formula; space group; system; functional; remark; result; measured
barite-type BaO₄Se; -; -; HSE06+D3; -; net magnetic moment μ 0.00 μB per atom; -
InNi₂Y₂; Cmmm; -; r²SCAN; -; net magnetic moment μ 0.00 μB per atom; -
S₃ScTb; Pnma; -; r2SCAN+rVV10; -; "shear modulus of elasticity 41 GPa; Young's modulus 105 GPa"; -
CdLi₂O₂; P3̄m1; -; HSE06; -; formation enthalpy -1.55 eV/atom; -
Na₂PPd; Cmcm; -; PBEsol; -; "D_calc 3.81 g/cm³; decomposition energy (negative if stable) 41 meV atom⁻¹; N(EF) 0.65 per eV per atom"; -
AuO₂Rb; Cmcm; -; r²SCAN; -; formation enthalpy -0.88 eV/atom; -
Ag₂LiMg₂; Cmcm; (110) surface; r²SCAN; -; surface energy per unit area 0.81 J/m²; -
N₄PdSr₈; R3̄m; -; r²SCAN; -; "λ⟨ω²⟩ (r2SCAN, with any SOC correction) 65 meV²; r2SCAN logarithmically averaged phonon energy ħω_log, with the spin-orbit coupling correction if any 11.1 meV"; -
Nb₃Si; I4̄; -; r²SCAN; -; "spectral bandwidth of optical hyperbolicity 0.00 eV; C* value in CIELAB colour space 2; L* colour parameter 80; a* 1; b* 2; lowest plasma energy ħω_p over all polarisations 1.48 eV"; -
stannite Cu₂GeHgTe₄; -; -; r2SCAN+rVV10; -; formation enthalpy -0.12 eV/atom; -
CuZn2GaS4; I-42m; -; r2SCAN with the gap of HSE06, with independent particles; -; n_max at 1310 nm 2.42; -
Li₂Pt₂Sn; P3̄m1; (112̄2) surface; r2SCAN+rVV10; -; work function φ 3.52 eV; -
O₆Sc₂Te; P321; -; r²SCAN; -; "high-frequency dielectric constant 4.06; frequency of the lowest Γ-point optical mode 116 1/cm; max. Gamma-point phonon frequency (incl. LO/TO splitting) 795 1/cm; frequency of the softest polar mode 142 1/cm; static birefringence 0.051"; -
MoNi8; I4/mmm; -; r2SCAN+rVV10; -; "shear modulus of elasticity 101 GPa; Young's modulus 267 GPa"; -
Cd₅In₂Te₈; I4̄m2; -; Boltzmann equation in r2SCAN; -; "off-diagonal share of the lattice thermal conductivity at room temperature from r2SCAN Boltzmann transport 3.23 %; κL,max/κL,min at room temperature (r2SCAN, BTE) 1.21; minimum over directions of the lattice thermal conductivity κl at room temperature from r2SCAN Boltzmann transport 2.40 W/(m·K); mean ratio of phonon line width to phonon frequency at room temperature (DFT-BTE, r2SCAN) 1.96 %; r²SCAN-calculated mean κph at room temperature 2.56 W/(m·K)"; -
rock-salt LaO; Fm-3m; (100) surface; r²SCAN; -; work function φ 2.47 eV; -
Fe₇Ni₃; C2/m; -; r²SCAN; -; formation enthalpy -0.04 eV/atom; -
B₆InLa₄Ni₂; R3̄m; -; PBEsol; -; V/N 15.4 Å³ per atom; -
O₃TiV; R3̄; -; r2SCAN+U; -; "D_calc 4.65 g/cm³; decomposition energy (negative if stable) -29 meV atom⁻¹"; -
Nb₂Si; I4/mcm; -; r²SCAN; -; "intrinsic London penetration depth from r²SCAN, with any correction for spin-orbit coupling 71 nm; clean-limit coherence length (r2SCAN, with any SOC correction) 1041 nm; λ⟨ω²⟩ (r2SCAN, with any SOC correction) 189 meV²; ωln 18.1 meV"; -
CuRuY; Pnma; -; r²SCAN; -; "shear modulus of elasticity 35 GPa; Young's modulus 95 GPa"; -
hexagonal NNi₃; -; -; r²SCAN; -; V/N 9.6 Å³ per atom; -
Cu2GaAlTe4; I-4; -; r2SCAN+rVV10; -; "shear modulus of elasticity 28 GPa; Young's modulus 72 GPa"; -
CdZnSi2P4; I-4; temperature: 300, grain: 20, mass of: Si, mass: 89.0; Boltzmann equation in r2SCAN, with Si's mass set to 89; -; "wave-like tunneling fraction of the lattice thermal conductivity at room temperature from the Boltzmann transport equation in r2SCAN with the mass of one element altered 0.32 %; 4-phonon to total scattering rate ratio τ_4ph⁻¹/τ_tot⁻¹ for heat-carrying modes with one element's mass rescaled (phonon BTE, r2SCAN, 300 K) 8.2 %; κ-weighted median phonon MFP at room temperature with mass substitution on one element (Boltzmann transport, r2SCAN meta-GGA) 423.8 nm; BTE-calculated LTC along the a axis at room temperature using r2SCAN with one element assigned a different mass 22.42 W/(m·K); κl,b (300 K, BTE, r2SCAN, mass substitution on one element) 22.42 W/(m·K); κph ∥ c (300 K, phonon BTE, DFT-r2SCAN, modified mass for one element) 23.04 W/(m·K)"; -
LiMgPdSn-type AlCoFeTi; -; temperature: 300; Boltzmann equation in PBEsol; without scattering by electrons; "isotropic average of κph at room temperature from the Peierls-Boltzmann equation at the PBEsol level 55.30 W/(m·K); smallest eigenvalue of κ_lat (PBEsol, phonon BTE, T = 300 K) 55.30 W/(m·K); lattice thermal conductivity anisotropy κ_max/κ_min at room temperature (PBEsol, BTE) 1.00"; -
BeSO4; I-4; -; r2SCANh; -; V/N 11.6 Å³ per atom; volume 11.59 Å³/atom (diffraction)
Ag₂CrO₂; P3̄m1; -; r²SCAN; -; formation enthalpy -1.33 eV/atom; -
monoclinic GaAlO3; C2/m; -; r²SCAN; -; bulk elastic modulus 193 GPa; -
Al₄Au₈Y; I4/mmm; -; G0W0 from r2SCAN; -; "G0W0 quasiparticle lifetime of electrons 2 eV above the Fermi level 12.2 fs; G0W0 electron inelastic scattering length at 2 eV 6.2 nm; G0W0 electron inelastic scattering length at 5 eV 1.8 nm; G0W0 hole lifetime at 2 eV 10.1 fs; G0W0 hole inelastic mean free path at 2 eV 6.7 nm"; -
O₆RuSr₂Ta; C2/m; -; r²SCAN; -; V/N 12.6 Å³ per atom; -
CaGaPd₂; Pnma; -; r²SCAN; -; "D_calc 7.24 g/cm³; decomposition energy (negative if stable) 35 meV atom⁻¹; cohesive energy of the solid 4.06 eV/atom; N(EF) 0.44 per eV per atom"; -
In₂La₅Te₂; Cmce; -; r2SCAN+rVV10; -; V/N 33.2 Å³ per atom; -